Simulation summary

## NbPt2SSe5 [P3m1, trigonal], at 3 GPa
r²SCAN+D3(BJ) results
volumetric change: -6.913 %

## ScSiTe3 [P-31m]
r²SCAN+D3(BJ) results
electron effective mass m*: 0.52 m_e

## Y2FeC2 [C2/m, monoclinic], spins alternating (100) planes
PBEsol results
DOS near EF (about ±0.2 eV): 0.713 states/eV per atom
maximum spin magnetic moment on a single atom: 0.761 μB
energy relative to the ferromagnetically initialized state: 17.99 meV per Fe atom

## Ti3Pt2Ni [P2_1/m, monoclinic]
SevenNet-0 (machine-learned potential) results
Voigt–Reuss–Hill shear modulus: 30.49 GPa
E_VRH: 85.93 GPa
Hill-averaged Poisson ratio: 0.409
longitudinal wave velocity of the polycrystalline aggregate: 4.313 km s⁻¹
vt (polycrystal): 1.689 km s⁻¹
θD^el: 229.4 K

## C15 ZrFe2, -0.5% biaxial strain in the (001) plane
PBEsol results
theoretical density: 8.179 g/cm³
mean distance to the closest neighbouring atom: 2.575 angstrom
shortest Fe–neighbor distance in the first coordination shell: 2.434 angstrom
maximum distance from Fe to its first-shell neighbors: 2.446 angstrom
lattice strain perpendicular to the (001) planes: 0.545 %
experiment: unstrained ZrFe2 (C15 Laves, Fd-3m): density 7614 kg/m³ (polycrystal, X-ray density)

## Sr2Au2CoO2Se2 [I4/mmm]
HSE06 results
calculated band gap Eg: 0.00 eV

## Nb3Al2Mo4 [P-3m1, trigonal], -1.5% uniaxial strain along [1-100]
HSE06 results
volume: 16.1 A^3/atom

## Zr2Si [I4/mcm]
r2SCAN results
a-axis length: 6.632 angstrom
c-axis length: 5.292 angstrom
theoretical density: 6.008 g/cm³
mean distance to the closest neighbouring atom: 2.768 angstrom
shortest Zr–neighbor distance in the first coordination shell: 2.829 angstrom
maximum distance from Zr to its first-shell neighbors: 3.536 angstrom
experiment: a = 6.612, c = 5.294 Å (CuAl2 type (C16), X-ray diffraction), density 6 g/cm³ (C16)

## chalcopyrite AgAlS2 [I-42d, tetragonal]
HSE06 results
volume: 21.4 A^3/atom
experiment: volume 20.80 Å³/atom (diffraction)

## ScPtNS [P4/mmm, tetragonal]
HSE06 results
remark: doubtful: it includes the strain energy of another functional's geometry
formation energy from the elements: -0.71 eV per atom

## Tl2GeClBr5 [I4mm, tetragonal]
PBEsol results
remark: doubtful
hole effective mass mh* harmonically averaged over directions: 0.977 m_e

## TiAg2Al5 [I4/mmm, tetragonal]
HSE06 results
remark: without LO-TO splitting
highest phonon wavenumber at q = 0 (without LO–TO splitting): 333 cm^-1

## Cs3PoF [Pm-3m]
PBEsol results
hole effective mass mh* harmonically averaged over directions: 0.452 m_e
Voigt–Reuss–Hill shear modulus: 10.18 GPa
E_VRH: 25.55 GPa
elastic constant C11: 33.74 GPa
elastic constant C12: 9.25 GPa

## cubic quadruple perovskite LaMn7O12, at 2 GPa
HSE06 results
calculated band gap Eg: 0.00 eV

## CoPtCu5 [R3m, rhombohedral]
EAM (force field) results
volume: 12.0 A^3/atom

## ordered Hg0.2Zn0.8Se0.8Te0.2 [R3m, rhombohedral]
Stillinger-Weber (force field) results
K0: 67 GPa

## chalcopyrite AgGaTe2, +1% uniaxial strain along [110]
HSE06 results
electron effective mass m*: 0.10 m_e

## La3Ni2S6 [I4/mmm, tetragonal]
PBEsol results
elastic constant C33: 126.1 GPa
elastic constant C44: 25.59 GPa
Hill-averaged Poisson ratio: 0.330
longitudinal wave velocity of the polycrystalline aggregate: 4.805 km s⁻¹
vt (polycrystal): 2.422 km s⁻¹
θD^el: 293.4 K

## Cu6MoO8 [Pm-3, cubic]
r2SCAN results
a-axis length: 5.449 angstrom
theoretical density: 6.212 g/cm³
mean distance to the closest neighbouring atom: 1.954 angstrom
shortest Mo–neighbor distance in the first coordination shell: 2.143 angstrom
maximum distance from Mo to its first-shell neighbors: 2.143 angstrom

## wurtz-stannite AgCd2GaS4
HSE06 results
calculated band gap Eg: 2.25 eV
experiment: optical gap 2.15 eV (orthorhombic, 300 K)

## RhPt5 [P4/mmm], +3% biaxial strain in the (001) plane
PBEsol+DMFT results
calculated band gap Eg: 0.00 eV

## HgCd2S2Te [P3m1, trigonal], on the lattice of HgZn2S2Te
HSE06 results
calculated smallest direct gap: 0.155 eV

## KAg2AsCl6 [R-3, rhombohedral]
LDA results
remark: doubtful: it includes the strain energy of another functional's geometry
formation energy from the elements: -0.96 eV per atom

## B11 TiAu, +1.6% uniaxial strain along [001], other dimensions held
PBEsol+DMFT results
maximum long-time d-shell magnetic moment in the paramagnetic phase: 0.113 μB
highest instantaneous on-site magnetic moment of the d electrons: 1.659 μB
quasiparticle mass enhancement: 1.153

## Mg3PtGa3Ge2 [P-62m]
r2SCAN results
a-axis length: 6.755 angstrom
c-axis length: 4.000 angstrom
theoretical density: 6.540 g/cm³
mean distance to the closest neighbouring atom: 2.629 angstrom

## Li2BaCrO4 [I-42m, tetragonal], spins 90° spiral
r2SCAN results
net magnetization: 0.00 μB per atom

## YNiLi [Pmma, orthorhombic]
PBEsol results
formation energy from the elements: -0.19 eV per atom

## In2B2Al3As7 [R3m, rhombohedral]
PBEsol results
optical reflectance for 589 nm light: 36.78 %
n at 589 nm: 3.950
k (589 nm): 0.700
n at 193 nm: 1.150
k (193 nm): 2.597

## MoCrPt6 [P4/mmm, tetragonal]
LDA results
net magnetization: 0.51 μB per atom

## MgC2 [I4/mmm, tetragonal]
WC results
remark: without LO-TO splitting
highest phonon wavenumber at q = 0 (without LO–TO splitting): 1863 cm^-1

## C12H6Se6 [C2/c, monoclinic], at 6 GPa
rVV10 results
softest optical mode frequency at q = 0 (negative if unstable): 50.77 cm^-1

## YRu4Si6 [I-42m]
PET-OMat-S (machine-learned potential) results
volume: 16.3 A^3/atom